Calculations on PdAgCu (space group P3m1) with DFT (LDA) yield a D(E) averaged from about 0.2 eV below to about 0.2 eV above EF of 0.392 states/eV per atom and a mean magnitude of the group velocity on the Fermi surface of 7.629 10⁵ m/s. With DFT (r2SCAN), we obtain for rock salt barium oxide (space group Fm3̄m) a polycrystalline longitudinal elastic wave velocity vl of 4.585 km/s, a polycrystalline shear wave velocity of 2.497 km/s and a Debye temperature from elastic constants of 299.3 K. As measured, it has a longitudinal speed of sound of 4.489 km/s (rock salt, 280 K, adiabatic, Hill average of single-crystal constants, ultrasonic pulse), a transverse speed of sound of 2.43 km/s (rock salt, polycrystal) and a Debye temperature of 296.4 K (rock salt, 280 K, from elastic constants, Hill average of single-crystal constants). Calculations on BaSeI (space group Immm) with PBEsol+D3(BJ) (remark: doubtful: it includes the strain energy of another functional's geometry) yield a ΔEf of -1.77 eV per atom. Calculations on niobium (space group Fddd) with SevenNet-0 (machine-learned potential) yield a volume per atom of 18.5 Å^3/atom. Experiment gives Nb (Im-3m) a volume of 18.56 Å³/atom (diffraction). Calculations on LaCoH6 (space group R-3m) with PBEsol+DMFT yield a largest long-lived d-shell local moment in the paramagnetic state of 0.000 μB and an instantaneous d-shell moment (maximum over sites) of 1.231 μB. Calculations on Pt6In2N (space group Fm-3m) with DFT (LDA) yield a D(E) averaged from about 0.2 eV below to about 0.2 eV above EF of 0.687 states/eV per atom. With DFT (r2SCAN), we obtain for Ta2CrRu (space group P4/mmm) a volume per atom of 15.1 Å^3/atom. Calculations on AlB₃P₂As₂ (space group P3m1) (-2% biaxial strain in the (0001) plane) with WC+SOC yield a D(E) averaged from about 0.2 eV below to about 0.2 eV above EF of 0.221 states/eV per atom. With GW (G0W0 from r2SCAN), we obtain for wolframite-type InVO4 (space group P2/c) a theoretical smallest valence-to-conduction band gap at the same k-point of 2.998 eV. Calculations on LaFe₂Ge₂ (space group I4/mmm) (+0.8% uniaxial strain along [100]) with TASK yield a D(E) averaged from about 0.2 eV below to about 0.2 eV above EF of 0.641 states/eV per atom. With DFT-PBEsol, we obtain for SrZnB₂O₅ (space group C2) a volume per atom of 11.7 Å^3/atom. With rMS-RPBEl, we obtain for Rb₂HOBr (space group P2₁/m) a volume per atom of 30.7 Å^3/atom. With SevenNet-0 (machine-learned potential), we obtain for Li2BiSbS4 (space group P2/m) a volume per atom of 21.2 Å^3/atom. With DD-PBE0, we obtain for KBiSTe (space group R3m) a theoretical smallest valence-to-conduction band gap at the same k-point of 2.059 eV. Calculations on D022 VPd₃ (space group I4/mmm) (+2% biaxial strain in the (001) plane) with MEAM (force field) yield an E_strain of 4.491 meV per atom and a ⟨σ∥⟩ (tension positive) of 2.702 GPa. Calculations on CoRhAg₂Te₈ (space group C2/m) with AM05 yield a volume per atom of 24.9 Å^3/atom.